{"compound": "La2RuAlO6", "space_group": "P4/mmm", "system": "at 4 GPa", "method": "DFT (PBE)", "V/N [Å³ per atom]": 12}
{"compound": "Nb3MoN4", "space_group": "No. 221", "method": "DFT (PBEsol)", "remark": "doubtful: it includes the strain energy of another functional's geometry", "E_f [eV/atom]": -1.0}
{"compound": "K2TaNbO6", "space_group": "R3m", "method": "DFT (PBEsol)", "electron band mass [m₀]": 0.46}
{"compound": "B1 zirconium mononitride", "method": "revPBE", "stiffness matrix element C44 [GPa]": 119.1, "Poisson's ratio (Hill)": 0.246, "polycrystalline longitudinal elastic wave velocity vl [km/s]": 7.843, "polycrystalline shear wave velocity [km/s]": 4.550, "Debye temperature from elastic constants [K]": 651.7, "experiment": "C44 = 138 GPa (295 K, neutron scattering), Poisson's ratio = 0.25, Debye temperature = 515 K (B1, calorimetric, computed per mole of metal atoms, not per mole of all atoms, low-temperature specific heat)"}